Formula & Symmetry & Case & measured & Method & Volume [Å³ per atom] \\
\hline
FeCo3Ni3 & R3m & - & - & PBEsol & 10.5 \\
K2NaBi & P63/mmc & - & - & HSE06 & 39.8 \\
Hf2TiSiC4 & P3m1 & P3m1 ordered phase, 30% dissimilar pairs & - & PBEsol & 13.6 \\
Ti2Co & I4/mcm & - & Ti2Co (Fd-3m): volume = 12.70 Å³/atom (diffraction) & HSE06 & 14.6 \\
LaAuCuGa2 & P4/nmm & (001) plane strained biaxially by -0.5% & - & r²SCAN & 19.3 \\
CsSnBiBr6 & P-31m & - & - & r²SCAN & 41.2 \\
Y4Te3S4 & C2/m & - & - & PBEsol & 26.6 \\
La2P & I4/mmm & - & - & r²SCAN & 27.4 \\